Computed values

DFT (r2SCAN) predicts that Mn₂V₂O₇ in C2/m (remark: doubtful: so small a gap may close between the k-points) has a calculated VBM–CBM gap of 0.06 eV. Measurements on Mn2V2O7 (C2/m) find a band gap of 1.75 eV (beta, monoclinic thortveitite-like, powder, UV-vis diffuse reflectance).
DFT-PBEsol gives the (100) surface of Cr₃Fe₄ in C2/m (12.4 Å thick) (remark: doubtful) a calculated VBM–CBM gap of 0.00 eV.
DFT (LDA) gives YSbO₄ in P2/c a calculated VBM–CBM gap of 2.43 eV.
hybrid DFT (HSE06) gives the (110) surface of ThPdSn in F-43m (11.9 Å thick) a calculated VBM–CBM gap of 0.00 eV.
PBE0@PBE predicts that a sheet of Ge4Te3S has a calculated VBM–CBM gap of 1.93 eV.
DFT-PBEsol predicts that the (010) surface of Ge₂Sb₂Se₅ in Cm (11.2 Å thick) has a calculated VBM–CBM gap of 0.47 eV.
HSE06@PBE predicts that a sheet of 2H-MoTe2 in P63/mmc (3 layers) has a calculated VBM–CBM gap of 1.21 eV. In experiments on MoTe2 (P63/mmc), the optical gap is 1.1 eV (monolayer, direct).
GW (G0W0@PBE) gives ScInGa₂O₆ in R3 a calculated VBM–CBM gap of 4.34 eV.
AM05 gives WTiO₄ in P-42₁m a calculated VBM–CBM gap of 0.00 eV.
PBE+D3(BJ) predicts that the (001) surface of BaS2 in Cmcm (15.0 Å film) has a calculated VBM–CBM gap of 0.66 eV. In the lab, BaS2 (C2/c) shows a band gap of 2.7 eV (film, 295 K, optical transmission).
rSCAN predicts that In2GaP2As in I-4m2 has a calculated VBM–CBM gap of 0.88 eV.
HSE06@PBE gives the (010) surface of BaSrF2I2 in P21/m (6.8 Å film) a calculated VBM–CBM gap of 4.95 eV.
DFT-PBE gives RuCoAl4 in R-3m a calculated VBM–CBM gap of 0.00 eV.
HSE06@PBE predicts that GaAl5N6 in P31m has a calculated VBM–CBM gap of 4.95 eV.
LDA (VWN) predicts that a (001) film of Co (about 14 Å thick) has a calculated VBM–CBM gap of 0.00 eV.
mBJ gives ScAlO₃ in Imma a calculated VBM–CBM gap of 4.68 eV.
HSEsol gives vacancy-ordered double perovskite Rb₂SnCl₆ in Fm-3m a calculated VBM–CBM gap of 3.75 eV. When Rb2SnCl6 (Fm-3m) is measured, the optical gap is 4.42 eV (powder, diffuse reflectance).
HSE06@PBE predicts that a nanosheet of SnO in Pbcm (number of layers: 2) has a calculated VBM–CBM gap of 2.77 eV. Measurements on SnO (P4/nmm) find an optical gap of 4.2 eV (nanostructure, 1 layer, electron energy-loss onset).
DFT-PBE predicts that a (100) thin film of GeTe (approx. thickness 12 Å, Pb instead of the outermost Ge) has a calculated VBM–CBM gap of 0.00 eV.
HSE06@PBE predicts that the (11-20) surface of PbSb2O6 in P-31m (8.1 Å film) has a calculated VBM–CBM gap of 3.50 eV. In experiments on bulk PbSb2O6 (P-31m), the band gap is 3.54 eV (powder, UV-vis diffuse reflectance).
HSE06@PBE gives the (11-20) surface of NaSnP in P6₃mc (7.7 Å thick) a calculated VBM–CBM gap of 1.65 eV. Experiment gives bulk NaSnP (P63mc) a band gap of 0.95 eV (powder, diffuse reflectance).
DFT-PBEsol predicts that SiO2 in P21 has a calculated VBM–CBM gap of 5.58 eV. As measured, SiO2 (amorphous, fused silica) has a band gap of 9.0 eV (298 K).
WC gives alpha-quartz GeO₂ a calculated VBM–CBM gap of 2.99 eV. Measurements on it find a band gap of 6.6 eV (hexagonal, quartz type).
HSE06@PBE predicts that KYS₂ in R-3m has a calculated VBM–CBM gap of 3.35 eV. When KYS2 (R-3m) is measured, the optical gap is 4.01 eV (at room temperature, from photoluminescence excitation spectra, on an Eu-doped single crystal).
HSE03 gives a nanosheet of alpha-GeSe in Pnma (1 monolayer) a calculated VBM–CBM gap of 1.44 eV. Experiment gives GeSe (Pnma) a band gap of 1.26 eV (nanostructure, 4 layers, diffuse reflectance).
PBE0@PBE gives the (100) surface of tetragonal ZrO₂ (9.1 Å thick) a calculated VBM–CBM gap of 5.49 eV. Experimentally, bulk ZrO2 (tetragonal, P42/nmc) has a band gap of 5.8 eV.
PBE+D3(BJ) gives a nanosheet of MoSSe in P-3m1 (number of layers: 4) a calculated VBM–CBM gap of 0.68 eV. In the lab, MoSSe (Janus 1H monolayer, P3m1) shows an optical gap of 1.75 eV (monolayer, 77 K, photoluminescence).
DFT-PBEsol predicts that AgGaSeTe in Cc has a calculated VBM–CBM gap of 0.21 eV.
r2SCAN+rVV10 predicts that a nanosheet of NbWS₂Se₂ in Pm (number of layers: 2) has a calculated VBM–CBM gap of 0.00 eV.
HSEsol gives a (100) thin film of ZnO (approx. thickness 11 Å, Cd instead of the outermost Zn) a calculated VBM–CBM gap of 2.12 eV.
hybrid DFT (HSE06) gives a nanosheet of Bi₆Te₆Se₂S a calculated VBM–CBM gap of 1.46 eV.
PBE0@PBE gives the (001) surface of baddeleyite-type TaNO (7.7 Å thick) a calculated VBM–CBM gap of 3.83 eV. Measurements on bulk TaNO (P21/c) find a band gap of 2.4 eV (powder, diffuse reflectance).